First-principles data

| formula | space group | system | method | remark | result | experiment |
|---|---|---|---|---|---|---|
| ordered InAs0.5P0.5 | P-4m2 | -2.4% isotropic strain within the (001) plane | r2SCAN | - | calculated energy band gap 0.55 eV | - |
| Ta5Hf3C8 | R-3m | on the lattice of Ta5Nb3C8 | PBEsol | - | density of electronic states g(E) within roughly 0.4 eV on either side of the Fermi level 0.263 states/eV per atom | - |
| ZrMoS4 | P-6m2 | - | GFN1-xTB (tight binding) | doubtful: it relaxed to a cell whose proportions differ from the given one's by over 8% | Hill shear modulus 20.27 GPa; modulus of elasticity (Hill average) 53.96 GPa; elastic stiffness c11 128.2 GPa; elastic stiffness c12 54.94 GPa; elastic stiffness c13 16.97 GPa | - |
| beta′-AgZn | - | - | PBEsol | - | density of electronic states g(E) within roughly 0.2 eV on either side of the Fermi level 0.242 states/eV per atom; Fermi velocity averaged over the Fermi surface 14.11 10⁵ m/s; elastic stiffness c12 112.8 GPa; elastic stiffness c44 66.82 GPa | C44 = 54.8 GPa (ultrasonic pulse-echo data of Matsuo 1980) |
| LuNbO4 | P21 | - | PBEsol | - | lowest zone-centre optic mode frequency (negative when imaginary) 114.5 cm^-1 | - |
| B2 NbRu | Pm-3m | - | PBEsol | - | density 10.44 g/cm^3; average nearest-neighbor distance 2.716 angstrom; unit-cell edge length a 3.136 angstrom; avg. NN distance at the Nb site (8 neighbors) 2.716 angstrom | a = 3.184 Å (diffraction) |
| MoO2Br2 | - | two-dimensional structure, in-plane strain: +1%, biaxial | PBE | doubtful | first-shell Mo bond distance (max.) 1.750 angstrom | - |
| MgInAlO4 | R3m | - | SevenNet-0 (machine-learned potential) | without LO-TO splitting | ω_max(Γ) 669 cm^-1 | - |